Calculated properties

* orthorhombic ordered TiGa0.5Al0.5 (Pmmm), (1 1 0) surface plane, thickness t = 4.6 Å: PET-MAD-S 1.6 (machine-learned potential) surface energy per unit area 1.86 J/m²
* rocksalt NaBr (Fm-3m): DFT (PBEsol) theoretical minimum vertical band gap 4.073 eV; vs lab value: band gap = 7.1 eV
* fluorite-type PtGa2 (Fm-3m): r2SCAN+rVV10 (remark: doubtful) electronic DOS in a window of about ±0.4 eV centered on the Fermi energy 0.416 states/eV per atom
* Ni (Fm-3m), (111) surface, 9.9 Å film: DFT (PBEsol) magnetic moment 0.67 Bohr magnetons per atom
* D023 ZrAl3 (I4/mmm), Hg substituting for Al (site 3 of 3), 16.7% Hg: LAK electronic DOS in a window of about ±0.4 eV centered on the Fermi energy 0.294 states/eV per atom
* hexagonal GaSe (P6_3/mmc), (11-20) surface plane, thickness t = 7.7 Å: AM05 E_vac − E_VBM 4.85 eV; vs lab value: GaSe (phase not stated): ionisation energy = 5.4 eV
* L12 Pd3Au (Pm-3m), (1 1 1) surface plane, thickness t = 4.5 Å: DFT (PBEsol) WF 5.44 eV
* Ge2STe (Cm), (010) surface, 8.1 Å film: SevenNet-0 (machine-learned potential) surface energy per unit area 0.18 J/m²
* trigonal S (P3_121): PBE+D3(BJ) unit cell dimension c 4.411 Å, ρ 2.233 g cm⁻³, mean distance to the closest neighbouring atom 2.077 Å, average distance d_avg from S to the 2 nearest atoms 2.077 Å; vs lab value: S (phase not stated): density = 2 g/cm³ (293 K, roll sulfur)
* NiAs-type MgTe, (10-10) surface plane, thickness t = 7.2 Å: r2SCAN meta-GGA E_vac − E_VBM 5.90 eV
* cubic GaB3P4 (P-43m): DFT (PBEsol) longitudinal wave speed cL in a polycrystal 9.120 km/s, transverse sound velocity vt of the polycrystalline aggregate 5.687 km/s, θD from elastic constants 783.5 K
* Cu3Au-type ScPt3, (1 1 1) surface plane, thickness t = 4.6 Å: DFT (PBE) WF 4.75 eV
* orthorhombic HfSiO4 (Cmmm), (0 1 0) surface plane, thickness t = 16.3 Å: DFT (PBE) E_vac − E_VBM 6.99 eV
* trigonal ordered Ge1.5Si1.5C (P3m1): DFT (PBEsol) electronic DOS in a window of about ±0.4 eV centered on the Fermi energy 0.155 states/eV per atom
* monoclinic RbAuI3 (C2/m), (1 0 0) surface plane, thickness t = 11.7 Å: DFT (PBEsol) E_vac − E_VBM 4.93 eV
* orthorhombic Hf4CN3 (Cmmm), titanium-on-hafnium substitution (next to 2 C and 4 N), sublattice concentration 1/16: r2SCAN meta-GGA electronic DOS in a window of about ±0.4 eV centered on the Fermi energy 0.255 states/eV per atom
* tetragonal Pb2Cd2Se3S (I4/mmm): DFT-LDA ρ 7.873 g cm⁻³, mean distance to the closest neighbouring atom 2.848 Å, lattice parameter a 5.754 Å, unit cell dimension c 11.57 Å, average distance d_avg from S to the 6 nearest atoms 2.851 Å, average distance d_avg from Se to the 6 nearest atoms 2.893 Å
* orthorhombic PdSeS (Pca2_1): rev-vdW-DF2 (remark: doubtful: it includes the strain energy of another functional's geometry) formation energy per atom -0.27 eV/atom
* trigonal ordered Cd0.5Zn0.5S (P3m1), neutral vacancy on the sulfur sublattice (next to 3 Cd and 1 Zn), relative to the pure elements, supercell of 36 atoms: SevenNet-l3i5 (machine-learned potential) energy of formation 2.12 eV
* orthorhombic Sr2CuO3 (Immm), (0 0 1) surface plane, thickness t = 19.1 Å: DFT (PBE) surface energy per unit area 0.58 J/m²
* hexagonal Sc2CO (P-6m2), (11-20) surface plane, thickness t = 5.7 Å: DFT (PBEsol) electron affinity χ 2.65 eV
* cubic CaMg7Si4 (P-43m): MACE-MPA-0+D3(BJ) (machine-learned potential) atomic volume 21.3 Å³/atom
* cubic NbNiSi (F-43m), zirconium-on-niobium substitution, sublattice concentration 1/8: DFT (PBE) (remark: doubtful) electronic DOS in a window of about ±0.4 eV centered on the Fermi energy 0.759 states/eV per atom
* VNiSi (F-43m), neutral Ni interstitial, 24-atom cell, from the pure elements: DFT (PBE) (remark: doubtful: it includes the strain energy of another functional's geometry) energy of formation 0.07 eV
* orthorhombic ordered W0.75Mo0.25Si2 (Cmmm), arsenic-on-silicon substitution (next to 1 Mo, 5 Si and 4 W), sublattice concentration 1/24: r2SCAN meta-GGA electronic DOS in a window of about ±0.4 eV centered on the Fermi energy 0.122 states/eV per atom
* rhombohedral Ti2CN (R-3m), (11-20) surface plane, thickness t = 9.1 Å: DFT (PBE) mean distance to the closest neighbouring atom 2.062 Å, slab thickness d between the centres of the outermost atoms 7.645 Å, min. internuclear distance 2.001 Å
* AlSb (I-4m2), under -1.5% of biaxial strain in the (001) plane: DFT-LDA (remark: doubtful) unit cell dimension c 6.223 Å
* tetragonal Mg2Ag (I4/mmm), tin-on-magnesium substitution, sublattice concentration 1/18: r2SCAN meta-GGA (remark: doubtful) substitution energy 0.42 eV
* wurtzite SiGe (P63mc), (10-10) surface, 6.8 Å film, hydrogen-capped: DFT (PBEsol) theoretical minimum vertical band gap 1.127 eV
* tetragonal BaSrHf2O6 (I-42m), (1 0 0) surface plane, thickness t = 11.7 Å: DFT (PBE) E_vac − E_VBM 5.75 eV
* hexagonal diamond Si (P6_3/mmc): WC theoretical band gap 0.33 eV; vs lab value: band gap = 1.2 eV (4-layer polytype, optical transmission)
* tetragonal MgScSe2I (I-4m2), zirconium-on-scandium substitution, sublattice concentration 1/5: r2SCAN meta-GGA lattice parameter a 4.327 Å, unit cell dimension c 15.94 Å, mean distance between the dopant and its 4 nearest neighbours 2.605 Å, volume change per atom 0.586 %